DFT results

1. delafossite CuInO2 [R-3m], element: Cu: PBEsol, harmonic lowest optical phonon at Γ (negative if imaginary) by PBEsol 125 cm⁻¹, highest phonon at Γ without the LO shift by PBEsol 655 cm⁻¹, lowest phonon among the waves that double the cell (negative if imaginary) by PBEsol 37 cm⁻¹, most imaginary phonon (negative, or 0 if there is none) by PBEsol 0 cm⁻¹, top of the phonon spectrum by PBEsol 708 cm⁻¹, mean phonon frequency by PBEsol 304 cm⁻¹; vs measured: highest zone-centre phonon = 678 cm⁻¹ (3-layer polytype, powder, Raman)
2. Sr2PdTiO6 [P-62c]: r2SCAN, of the electrons alone, at long wavelengths refractive index 2.493, birefringence 0.196
3. H1 Pd1 Sr1 [P4/mmm]: r²SCAN calculated band gap 0.00 eV
4. As1 Cs1 Ga1 [P-6m2]: r²SCAN formation energy -0.33 eV per atom
5. Hg2 Na1 O4 Sc1 [C2/m]: HSE calculated band gap 3.53 eV
6. Cl4 K2 Te1 [I4/mmm]: r²SCAN calculated Kane energy of the transition across the least direct gap 0.05 eV
7. Rb2LiBiF6 [P4/mmm]: HSE calculated band gap 4.98 eV
8. O3 Rb1 Ta1 [R3m]: at 0 K, r2SCAN largest clamped Pockels coefficient r 46.80 pm/V, clamped n³r in the best direction 485.4 pm/V, largest clamped n³r over the permittivity along the field 10.79 pm/V
9. TeO2 [P212121], no spin: r2SCAN+rVV10 calculated least direct gap 3.59 eV; vs measured: TeO2 (alpha-TeO2 (paratellurite), P41212): smallest direct gap = 3.79 eV (powder, diffuse reflectance spectroscopy)
10. CaTi2N3 [P-3m1]: phonons alone in PBEsol, at 300 K mean free path of electrons at 300 K 3.2 nm
11. Ca2 Pt2 Sb1 [C2/c]: r²SCAN formation energy -1.07 eV per atom
12. BSb [F-43m]: r²SCAN formation energy 0.30 eV per atom
13. Hg1 O2 Rb2 [I4/mmm]: HSE magnetic moment 0.00 μB per atom
14. O4 Pm1 Ta1 [P2/c]: r²SCAN (remark: 4f levels left out) calculated band gap 4.51 eV
15. As1 Cs2 Sb1 Sn1 [C2/m]: HSE calculated least direct gap 1.58 eV
16. B1 La3 O6 [Cmc21]: HSE calculated band gap 3.83 eV
17. Ca1 Li1 N1 [P4/nmm]: HSE calculated least direct gap 2.44 eV
18. La2 Yb1 [Immm]: GGA-PBEsol logarithmic mean energy of the phonons that couple 7.0 meV, London penetration depth without defects 79 nm, coherence length without defects 39 nm, spread of the superconducting gap over the Fermi surface 48 %, product of λ and the phonons' mean square energy 56 meV²
19. C4 N3 Tl1 [P-1]: r²SCAN calculated band gap 3.15 eV
20. Hf2ZrN3I3 [Pmmn]: r2SCAN+rVV10 holes' distance to the next band at their edge 0.23 eV, electrons' least distance to the next band, among the states near their edge 1.11 eV, holes' least distance to the next band, among the states near their edge 0.13 eV, distance from the electrons' edge to the other spin's 0.00 eV, distance from the holes' edge to the other spin's 0.00 eV, mean electron mass within the layers 0.31 mₑ
21. B2 Be2 Ta1 [I4/mmm], compare: mixture: PBE against the same mixture energy in PBE above the mixture of its competing phases 38 meV per atom
22. LiTlMg2Te3 [P3m1]: G0W0 with spin-orbit coupling calculated band gap 2.47 eV
23. B4 Hf3 Hg1 [Pmmm]: r²SCAN phonon-limited resistivity at 300 K 18.5 μΩ cm
24. Bi2 Li1 Na5 [Pmm2], temperature: 300: PET-OMAD, anharmonic (SCPH), at 300 K (on a structure that the potential relaxed and DFT didn't) volume at 300 K by SCPH in a learned potential 27.95 Å³ per atom
25. perovskite BaHfS3: r2SCAN+rVV10, averaged at 300 K mean hole mass 1.45 mₑ
26. Ba2 Bi1 La1 O6 [C2/m]: HSE calculated least direct gap 3.89 eV, density 7.07 g/cm³, energy above competing phases -55 meV/atom; vs measured: band gap = 1.6 eV (optical absorption)
27. Te1 Ti3 [Pm-3m]: r²SCAN magnetic moment 0.00 μB per atom
28. F4 K2 O1 Te1 [Cmcm]: r2SCAN+rVV10 density 3.68 g/cm³, energy above competing phases 10 meV/atom, cohesive energy 3.83 eV/atom
29. Np1 S3 [P21/m]: DFT-LDA depth of absorption at 30.4 nm by TDDFT 31.4 nm, depth of absorption at 58.4 nm by TDDFT 14.9 nm, reflectance at 30.4 nm by TDDFT 0.54 %, reflectance at 58.4 nm by TDDFT 8.3 %, depth of absorption at 30.4 nm over that at 58.4 nm 2.1
30. UTeO6 [R-3]: r²SCAN highest vibration at Γ, without the longitudinal shift 854 cm⁻¹, frequency of the strongest Raman line 221 cm⁻¹, scattering efficiency of the strongest Raman line above 50 cm⁻¹ 828.4 10⁻⁹ per cm and steradian, scattering efficiency of all the Raman lines above 50 cm⁻¹, longitudinal ones aside 1079.7 10⁻⁹ per cm and steradian, share of the strongest Raman line in the area of all above 50 cm⁻¹, longitudinal ones aside 77 %
31. Al2 Sc1 [P63/mmc], wavelength: 231, thickness: 10: r2SCAN, from the optical spectrum plasma energy of the free electrons 4.06 eV
32. Cu1 Mo1 O6 V1 [Cm]: r2SCAN+rVV10 density 5.03 g/cm³, energy above competing phases 1 meV/atom, cohesive energy 5.59 eV/atom